{"formula": "PbCd₂SSe₂", "sg": "P-3m1", "xc": "PET-MAD-S 1.6 (machine-learned potential)", "atomic volume [Å³ per atom]": 24.0}
{"formula": "Ba₂TiPbO₆", "sg": "Fm-3m", "xc": "MACE-MPA-0 (machine-learned potential)", "atomic volume [Å³ per atom]": 14.6}
{"formula": "SrZnO₂", "sg": "R-3m", "xc": "rigid-ion Morse (force field)", "remark": "doubtful: it relaxed to a cell whose proportions differ from the given one's by over 8%", "atomic volume [Å³ per atom]": 19.7, "experiment": "SrZnO2 (Pnma): volume = 13.90 Å³/atom (diffraction)"}
{"formula": "CsLi2TeBr", "sg": "I4mm", "xc": "r2SCAN-L", "atomic volume [Å³ per atom]": 30.6}